Computed values

According to DFT (PBEsol), ferroelectric LN (uniaxial strain ∥ [11-20]: +2%, transverse dimensions constant) has a m_e* of 1.25 m_0.
According to MACE-MPA-0+D3(BJ) (machine-learned potential), CuPt-type In0.5Ga0.5P ((0001) plane strained biaxially by +1.5%) (remark: without LO-TO splitting) has a maximum zone-center phonon frequency (no LO-TO splitting) of 350 cm^-1. Measurements on unstrained In0.5Ga0.5P (alloy, F-43m) find a highest zone-centre phonon of 372 cm⁻¹ (infrared transmission).
According to RPBE, AuCu2Sn in F-43m, no. 216 has a D(E) averaged from about 0.2 eV below to about 0.2 eV above E_F of 0.235 states/eV per atom and a mean Fermi velocity ⟨v_F⟩ of 11.12 10⁵ m/s.
At the DFT (PBE) level, WMo in Ama2 (+1.2% biaxial strain in the (010) plane) shows a D(E) averaged from about 0.2 eV below to about 0.2 eV above E_F of 0.496 states/eV per atom, a ΔE vs. the undeformed cell of 6.199 meV/atom and a half-trace of the in-plane stress tensor (compression negative) of 5.112 GPa.
According to DFT (PBEsol), Li2O6TiW in R3, no. 146 has a computed band-gap energy of 3.59 eV.
At the DFT (PBEsol) level, LaLuO3 (lanthanum lutetium oxide) in P-3m1, no. 164 (remark: doubtful) shows a m_e* of 1.10 m_0.
According to DFT (PBEsol), SnSi2O6 in C2 has a distance from oxygen to the closest atom in its first coordination shell of 1.631 Å and a longest O–neighbour distance in the first coordination sphere of 1.648 Å.
At the PET-OMat-S (machine-learned potential) level, HfSi4TiZr2 in Pm, no. 6 ((001) plane strained biaxially by +2%) shows a ΔE vs. the undeformed cell of 10.53 meV/atom and a half-trace of the in-plane stress tensor (compression negative) of 4.881 GPa.
According to PET-OMAD-S (machine-learned potential), CMoNNb in P3m1, no. 156 (remark: without LO-TO splitting) has a maximum zone-center phonon frequency (no LO-TO splitting) of 704 cm^-1.
According to PBE+D3(BJ), ScB3N4 in Imm2 (on the lattice of AlB3N4) has a mean distance to the closest neighbouring atom of 1.489 Å and an average Sc-site bond length (3 nearest neighbors) of 1.753 Å.
At the PET-OMat-S+D3(BJ) (machine-learned potential) level, Ga4SSe2Te in P3m1, no. 156 shows a lowest optical phonon frequency at Γ (imaginary shown as negative) of 18.23 cm^-1.
At the mBJ level, rutile titania in P42/mnm, no. 136 shows a direction-averaged hole mass m_h (harmonic mean) of 2.508 m_0. As measured, TiO2 (anatase, I41/amd) has a hole mass of 0.8 m_e (298 K).